Computed values

cubic BAs (F-43m, #216) was studied in r2SCAN meta-GGA (remark: without LO-TO splitting), where its highest zone-center phonon frequency equals 697 cm⁻¹. Experiment gives it a highest zone-centre phonon of 698 cm⁻¹ (zinc blende, single crystal, 294 K, Raman spectroscopy).